O₇Sc₂Si₂ (P-1), (1 0 2) slab by r2SCAN meta-GGA => specific surface energy 1.04 J/m²
Al₁₂O₂₄Se₂Sr₇Zr (Cm) by r2SCAN meta-GGA => total magnetic moment per atom 0.00 μB/atom
Ge₃Mn₂O₈ (C2/m) by r2SCAN+U => max. atomic moment 4.19 μ_B, saturation magnetisation μ_0M_s 0.00 T, energy by which FM order is favored over the best competing order -3 meV per magnetic atom
MnP-type PtSi, (1 1 1) slab by DFT-LDA => work function Φ 5.29 eV; vs observed: PtSi (Pnma): work function = 5.4 eV (300 K)
As₂SSc₆ (C2/m) by r2SCAN meta-GGA => ρ 4.10 g/cm^3, E_hull (compound itself excluded from the hull) 3 meV atom⁻¹, cohesive energy of the solid 4.85 eV/atom, D(EF) 0.62 per eV per atom
Ir₂La₃Ni (Pnma) by DFT (PBEsol) => ρ 10.38 g/cm^3, E_hull (compound itself excluded from the hull) 31 meV atom⁻¹, D(EF) 0.62 per eV per atom
Na₂O₁₀UW₂ (P-1) by r2SCAN meta-GGA => cell volume per atom 13.6 Å³/atom; vs observed: volume = 13.53 Å³/atom (diffraction)
MoNiP₈ (P-31c) by r2SCAN meta-GGA => ρ 4.53 g/cm^3, E_hull (compound itself excluded from the hull) 17 meV atom⁻¹, cohesive energy of the solid 4.05 eV/atom, D(EF) 0.14 per eV per atom
Mg2In2Te5 (P-3m1) by r2SCANh => E_f -0.74 eV/atom
FeMn₃S₆ (R-3), (11-26) slab by r2SCAN+rVV10 => specific surface energy 0.55 J/m²
H₃O₅V₂ (Cm), (0 0 1) slab by r2SCAN+D4 (remark: may be polar) => specific surface energy 0.65 J/m²
AlGa₂Ge₅Ti₄ (I-4m2), (1 1 8) slab by r2SCAN meta-GGA => specific surface energy 1.47 J/m²